SrLi2SiTe4 (space group I-42m), +0.8% biaxial strain in the (001) plane | HSE06 | computed band gap 1.3 eV
InGaV2O8 (space group C2/m) | PBE0 | computed band gap 5.5 eV
yttrium oxytelluride (space group I4/mmm), uniaxially strained by +1.6% along [100], zero transverse strain | HSE06 | computed band gap 1.6 eV
Ga2SbSe (space group P4/mmm) | r2SCAN | computed band gap 0.0 eV
Mo2WB6 (space group R-3m) | rMS-RPBEl | computed band gap 0.0 eV
Ga5N4Sb (space group I-4m2) | HSE06 | computed band gap 0.0 eV
cadmium orthosilicate (space group C2/m) | PBEsol+U | computed band gap 0.8 eV
Sn4SeTe3 (space group Pmmm) | PBEsol | computed band gap 0.0 eV
Ir2TiAl4 (space group R-3m) | HSEsol | computed band gap 0.0 eV
CaMgSe2 (space group P4/mmm), -1.5% biaxial strain in (100), no Poisson relaxation | PBEsol | computed band gap 1.3 eV
Mg2Cd2SSe3 (space group P3m1), -1% biaxial strain in the (11-20) plane | r2SCAN | computed band gap 1.8 eV
TiPd2 (space group I4/mmm), ε_[100] = +3%, uniaxial | HSE06 | computed band gap 0.0 eV
KCu2BiCl6 (space group R-3) | HSE06 | computed band gap 3.5 eV
TiNbWAl (space group P4mm), external pressure of 7.5 GPa | revTPSS | computed band gap 0.0 eV
Mg3Zr4Al (space group P4/mmm) | HSE06 | computed band gap 0.0 eV
InAl4P5 (space group R3m), +0.5% biaxial strain in the (0001) plane | HSE06 | computed band gap 1.9 eV
silver nitrate (space group R-3c) | LDA | computed band gap 1.7 eV
CdI2-type SiS2 (space group P-3m1), at 3 GPa | DD-RSH-CAM | computed band gap 2.2 eV
monoclinic magnesium tungstate, +0.8% (001) biaxial strain | r2SCAN | computed band gap 3.8 eV [experiment: unstrained MgWO4 (wolframite, monoclinic, P2/c): band gap = 4.06 eV]
Ti3Si4C7 (space group R3m), +1% (10-10) biaxial strain | BEEF-vdW | computed band gap 0.8 eV
BaSrHgSb2 (space group Cmc21) | GLLB-SC | computed band gap 0.4 eV
Mg3Zn2O5 (space group Immm) | HSE06 | computed band gap 4.5 eV
AgCu2Bi (space group Pmmn) | N12 (remark: doubtful: it relaxed to a cell whose proportions differ from the given one's by over 8%) | computed band gap 0.0 eV
gadolinium pyrosilicate (space group C2/m), -0.75% (100) biaxial strain | DD-RSH-CAM | computed band gap 8.1 eV
MnPt2 (space group Immm) | SCAN (remark: not the ground state) | computed band gap 0.0 eV
SrSi4O9 (space group C2) | mTASK | computed band gap 8.2 eV
Hg4SiGe3Te4 (space group P3m1), -1.5% (0001) biaxial strain | HSE06 | computed band gap 0.0 eV
AuZnAl4 (space group I41/amd) | HISS | computed band gap 0.0 eV
MgZn3O4 (space group P-4m2), constrained to the CdZn3O4 lattice | revTPSS | computed band gap 1.0 eV [experiment: Mg0.25Zn0.75O (alloy, wurtzite, P63mc): band gap = 3.8 eV (film, 300 K, optical absorption)]
K3NaS2 (space group P-4m2) | HSE06 | computed band gap 3.2 eV
Zn2SnTe2Se2 (space group P2), external pressure of 2 GPa | HSE06 | computed band gap 0.6 eV
In2GaAl3N6 (space group P31m) | HSE06 | computed band gap 2.7 eV